Calculated properties

| formula | space group | method | result | lab value |
|---|---|---|---|---|
| ScYAlN₃ | I4mm, no. 107 | PET-MAD-S 1.6+D3(BJ) (machine-learned potential) | atomic volume 11.7 Å3/atom | - |
| α-quartz SiO₂ | - | r2SCAN meta-GGA | atomic volume 12.6 Å3/atom | volume 12.55 Å³/atom (diffraction) |
| TiGaSb | Fdd2, no. 43 | DFT (PBEsol) | cell parameter a 5.260 Å; unit cell dimension b 9.202 Å; unit-cell edge length c 8.909 Å; mass density 7.373 g/cm³; mean distance to the closest neighbouring atom 2.732 Å; shortest Ti–neighbor distance in the first coordination shell 2.720 Å | - |
| ScBN₂ | R3, no. 146 | r2SCAN+D3(BJ) | calculated min. direct gap 0.980 eV | - |